DFT results

| Compound | Symmetry | Case | expt. | Theory | Remark | Result |
|---|---|---|---|---|---|---|
| CaGe$_{2}$O$_{5}$ | No. 2 | point defect Hf$_{Ca}$, 1 in 4 | - | rev-vdW-DF2 | - | calculated max. energy gap near E$_{F}$ 1.841 eV; calculated electronic gap between occupied and empty levels 1.841 eV |
| Zr$_{3}$GeO$_{8}$ | No. 121 | point defect Re$_{Zr}$ (4-fold site), 1 in 12 | - | hybrid DFT (HSE06) | - | calculated max. energy gap near E$_{F}$ 2.210 eV; calculated electronic gap between occupied and empty levels 1.704 eV; total magnetization of the cell 1 μB; maximum spin magnetic moment on a single atom 0.566 μB |
| PbTiO$_{3}$ | No. 15 | point defect Ge$_{Pb}$ (site 2 of 2), 1 in 8 | - | RS-DDH | - | calculated max. energy gap near E$_{F}$ 4.068 eV; calculated electronic gap between occupied and empty levels 4.068 eV |
| BaMgAsF | No. 129 | point defect P$_{As}$, 1 in 8 | - | hybrid DFT (HSE06) | - | calculated max. energy gap near E$_{F}$ 2.253 eV; calculated electronic gap between occupied and empty levels 2.253 eV |
| Fr$_{2}$VOF$_{5}$ | No. 107 | - | - | HSE06+SOC | - | calculated max. energy gap near E$_{F}$ 4.594 eV; calculated electronic gap between occupied and empty levels 4.594 eV |
| Cs$_{2}$PoBr$_{6}$ | No. 225 | point defect V$_{Br}^{0}$, 36-atom cell | - | hybrid DFT (HSE06) | doubtful | calculated max. energy gap near E$_{F}$ 1.418 eV |
| ZnIn$_{2}$VO$_{6}$ | No. 1 | neutral vanadium on the In site (site 1 of 2), 30-atom cell | - | HISS | doubtful | calculated max. energy gap near E$_{F}$ 3.028 eV |
| wurtzite-derived MgGeN$_{2}$ | - | point defect Si$_{N}$ (site 2 of 2), 1 in 16 | MgGeN2 (Pna21): band gap = 4.28 eV (film, optical transmittance) | hybrid DFT (HSE06) | - | calculated max. energy gap near E$_{F}$ 1.506 eV; calculated electronic gap between occupied and empty levels 1.506 eV; total magnetization of the cell 1 μB; maximum spin magnetic moment on a single atom 0.282 μB |